According to r2SCAN+D3(BJ), CdSbI [P21/m] (remark: doubtful) has an enthalpy of formation of -0.48 eV atom⁻¹.

At the r2SCAN meta-GGA level, ordered Sr0.8Ca0.2Te [R-3m] (keeping the Ba4CaTe5 lattice) shows a harmonic average of the effective mass of holes over crystal directions of 0.421 m0.

According to r2SCAN+rVV10, RhSi4O10 [P4/ncc] has an enthalpy of formation of -2.42 eV atom⁻¹.

According to DFT-LDA, Cs2InBr5 [P4/mmm] has a theoretical minimum direct band gap of 1.707 eV.

According to LAK, TlPtBiO6 [P312] (+1.6% biaxial strain in the (10-10) plane) has a theoretical bandgap of 0.00 eV.

At the GGA-PBEsol level, HgVF6 [R-3] shows an average DOS within approximately ±0.2 eV of the Fermi level of 0.715 states/eV per atom, a near-EF spin polarization of 99.73 % and a maximum site-projected spin moment of 0.892 μB.

According to GGA-PBEsol, RuAgPtNiAl4 [Pmmm] has a Debye temperature ΘD from the average sound velocity of 400.4 K.

At the DFT-LDA level, C2H6Zn [P21/c] (pressurized to 0.5 GPa) (remark: doubtful) shows a harmonic average of the effective mass of holes over crystal directions of 1.826 m0.

At the r2SCAN-L level, Nb3VCr2Co2 [Cmmm] (remark: doubtful: it includes the strain energy of another functional's geometry) shows a total-energy difference E − E(ordered I4mm) of -25.94 meV atom⁻¹.

According to r2SCAN-L, C15H10Te2 [P-1] (remark: doubtful: it includes the strain energy of another functional's geometry) has an enthalpy of formation of 0.05 eV atom⁻¹.

At the GGA-PBEsol level, Ba2Pt6Si [C2/m] (keeping the Ca2Pt6Si lattice) shows a theoretical bandgap of 0.00 eV.

At the WC level, Ba2CaCu2Tl2O8 [I4/mmm] shows an average DOS within approximately ±0.4 eV of the Fermi level of 0.149 states/eV per atom.

At the r2SCAN meta-GGA level, CrCu5 [Cmmm] (keeping the CrPt5 lattice) shows an average DOS within approximately ±0.2 eV of the Fermi level of 0.365 states/eV per atom, a near-EF spin polarization of -9.34 % and a maximum site-projected spin moment of 3.877 μB.

At the N12 level, orthorhombic MnCoGe shows a magnetization M of 1.23 μB per atom. Experiment gives it a saturation moment per atom of 1.29 μB (polycrystal, 2 K, magnetometry to 7 T).

According to r2SCAN meta-GGA, CrRuP [Pnma] (pressurized to 5 GPa) has a magnetization M of 0.00 μB per atom.

At the GGA-PBEsol level, BaLaMn2S5 [P4/mmm] (biaxial ε∥ = -1.5%, (001) plane) shows a length of lattice vector a of 4.608 Å, a lattice parameter c of 8.899 Å, a crystallographic density Dx of 4.802 g/cm^3, an average nearest-neighbor distance of 2.491 Å, a shortest bond length from S to its first coordination sphere of 2.306 Å and a d_max from S to its first coordination shell of 2.329 Å.